lanthanum fluoride (LaF3) [P63/mmc] (-2% axial strain in the [0001] direction) was studied in MACE-MPA-0 (machine-learned potential), where its volume equals 13.8 Å³ per atom. Experimentally, unstrained LaF3 (P63/mmc) has a volume of 13.70 Å³/atom (diffraction).
Within PBEsol, Nb6WFe [Amm2] is found to have a volume of 16.3 Å³ per atom.
W3CP [Cmcm] was studied in PBEsol, where its volume equals 12.7 Å³ per atom.
Ba3Te2O9 [R-3m] was studied in PBEsol, where its volume equals 14.3 Å³ per atom. In experiments on Ba3Te2O9 (P63/mmc), the volume is 15.19 Å³/atom (diffraction).
NbMo6 [R-3m] (biaxial ε_∥ = +1.2%, (0001) plane) was studied in PBEsol, where its volume equals 15.8 Å³ per atom.
Within r2SCAN, YZn2Ga2 [I4/mmm] is found to have a volume of 17.9 Å³ per atom.
Within r2SCAN, CaAg6Sn2 [P4/mmm] is found to have a volume of 21.4 Å³ per atom.
PbS2O8 [C2/m] was studied in rev-vdW-DF2, where its volume equals 13.8 Å³ per atom.
Ti3Nb2C4 [C2/m] (biaxial ε_∥ = -2.4%, (010) plane) was studied in PET-OMat-S (machine-learned potential), where its volume equals 11.4 Å³ per atom.
cobalt monoboride (CoB) [Pnma] (biaxial ε_∥ = +1.5%, (100) plane) was studied in PBEsol, where its volume equals 7.6 Å³ per atom. Experiment gives unstrained CoB (Pnma) a volume of 7.86 Å³/atom (diffraction).
Within SCAN, ZrFeRhGa [F-43m] is found to have a volume of 14.5 Å³ per atom.
TaW5Mo4 [P4/mmm] (biaxial ε_∥ = +3%, (001) plane) was studied in EAM (force field), where its volume equals 16.6 Å³ per atom.
Within spline MEAM (force field), silicon-III (+3% axial strain in the [110] direction) is found to have a volume of 17.3 Å³ per atom. As measured, unstrained Si (Ia-3) has a volume of 18.26 Å³/atom (diffraction).
C6F8O4 [P-1] (at 6 GPa) was studied in vdW-DF3-opt2, where its volume equals 9.5 Å³ per atom.
Within HSE06, WIrCoCu [F-43m] is found to have a volume of 13.4 Å³ per atom.
Within MS0, Ce2GaAl4Si [Amm2] is found to have a volume of 19.5 Å³ per atom.
Within MACE-MPA-0+D3(BJ) (machine-learned potential), C16H10ZnN4S4 [C2] (remark: doubtful: it relaxed to a cell whose proportions differ from the given one's by over 8%) is found to have a volume of 12.4 Å³ per atom.
perovskite SrBiO3 (biaxial ε_∥ = -1.5%, (010) plane) was studied in r2SCAN, where its volume equals 15.3 Å³ per atom. When unstrained SrBiO3 (P21/c) is measured, the volume is 15.38 Å³/atom (diffraction).
ScNi2 [Fd-3m] was studied in PBEsol, where its volume equals 13.2 Å³ per atom. When it is measured, the volume is 13.84 Å³/atom (diffraction).
Within r²SCAN-L, BaYPdNiO5 [P4mm] is found to have a volume of 13.0 Å³ per atom.
Within PBEsol, Cu3BS4 [I-42m] is found to have a volume of 15.3 Å³ per atom.
Within PBEsol, zinc silicate (Zn2SiO4) [I4/mmm] is found to have a volume of 9.3 Å³ per atom. In experiments on Zn2SiO4 (R-3), the volume is 12.42 Å³/atom (diffraction).
inverse spinel magnesium orthotitanate [Imma] was studied in PBEsol, where its volume equals 10.7 Å³ per atom.
cubic silver tantalate was studied in HSE06, where its volume equals 12.4 Å³ per atom. Experiment gives AgTaO3 (R3c) a volume of 12.10 Å³/atom (diffraction).
Within PET-MAD-S 1.6 (machine-learned potential), ordered PbS0.25Se0.75 [R-3m] is found to have a volume of 28.9 Å³ per atom.
GdNbO4 [C2/c] (-1% uniaxial strain along [010]) was studied in PBEsol, where its volume equals 12.4 Å³ per atom.
ordered Hf2Fe2AuRhAl0.5In1.5 [Fmm2] was studied in r2SCAN, where its volume equals 16.6 Å³ per atom.
Within LDA, mercury sulfide (HgS) [I-4m2] is found to have a volume of 24.7 Å³ per atom. Measurements on HgS (F-43m) find a volume of 25.05 Å³/atom (diffraction).
Within r²SCAN+rVV10, Sc4CoCu3 [P4/mmm] is found to have a volume of 16.5 Å³ per atom.
palladium diselenide (PdSe2) [Pa-3] was studied in rVV10, where its volume equals 21.2 Å³ per atom. In experiments on PdSe2 (Pbca), the volume is 21.20 Å³/atom (diffraction).
Within r2SCAN, Hf4N3 [C2/m] (biaxial ε_∥ = -1%, (001) plane) is found to have a volume of 13.0 Å³ per atom.
cesium hexafluoroiodate(V) (CsIF6) [R-3m] was studied in PET-MAD-S 1.6 (machine-learned potential), where its volume equals 19.7 Å³ per atom.